According to r²SCAN, wurtzite AlN [P63mc] has an enthalpy of formation of -1.69 eV per atom. Measurements on it find a formation enthalpy of -318 kJ/mol (hexagonal, 298.15 K).

At the r²SCAN level, LiPt [P-6m2] shows a volume of 13.6 Å³/atom. Experiment gives LiPt (P-6m2) a volume of 13.62 Å³/atom (diffraction).

At the r²SCAN level, RuRhAl2 [P4/mmm] (remark: without LO-TO splitting) shows a highest-frequency Γ mode without LO–TO splitting of 353 cm⁻¹.

According to revTPSS, VRuN [P4/nmm] has a density of states N(E) averaged over approximately EF ± 0.2 eV of 0.763 states/eV per atom.

At the optB88-vdW level, fluorite-type PbF2 (remark: doubtful) shows a mh* (harmonic average over directions) of 5.219 m_e.

According to GGA-PBE, HfSiC2 [P3m1] has a mh* (harmonic average over directions) of 1.017 m_e, a Voigt–Reuss–Hill shear modulus of 64.74 GPa, a Young's modulus E in the Hill approximation of 171.5 GPa, an elastic stiffness coefficient c11 of 280.5 GPa and an elastic stiffness coefficient c12 of 92.92 GPa.

According to GGA-PBEsol, YGaN2 [P3m1] (-1% (0001) biaxial strain) has a lattice strain Δd/d0 of the (0001) planes of 1.146 %.

At the GGA-PBE level, Nb6GaSn [Pm-3] shows a density of states N(E) averaged over approximately EF ± 0.4 eV of 1.185 states/eV per atom.

According to GGA-PBEsol, KLaS2 [R-3m] (+4.5% (0001) biaxial strain, out-of-plane dimension fixed) has a lowest Γ-point phonon frequency excluding acoustic modes (imaginary reported as negative) of 76.72 cm⁻¹.

At the GGA-PBEsol level, IrRhAl2 [P3m1] (remark: without LO-TO splitting) shows a highest-frequency Γ mode without LO–TO splitting of 378 cm⁻¹.

At the PBE+D3(BJ) level, rhombohedral Sb [R-3m] (-1% uniaxial strain along [1-100]) shows a volume of 29.6 Å³/atom. In experiments on unstrained Sb (R-3m), the volume is 29.99 Å³/atom (78 K, diffraction).

At the PET-OMAD-S (machine-learned potential) level, In3PSb2 [Imm2] shows an elastic-constant Debye temperature TD of 207.4 K.

At the MACE-MPA-0 (machine-learned potential) level, Au2S [Pn-3m] (-1% (001) biaxial strain) shows a strain energy of -0.045 meV atom⁻¹ and a mean in-plane stress (negative in compression) of 0.025 GPa.

At the AM05 level, InAlPAs [P3m1] shows a computed electronic band gap of 1.22 eV.

At the PET-MAD-S 1.6+D3(BJ) (machine-learned potential) level, wurtzite CdSe (at 1 GPa) shows a volume of 27.8 Å³/atom. Experiment gives CdSe (P63mc) at ambient pressure a volume of 28.05 Å³/atom (diffraction).

According to MEAM (force field), Al (-0.5% (110) biaxial strain) has a strain energy of 0.311 meV atom⁻¹ and a mean in-plane stress (negative in compression) of -0.605 GPa.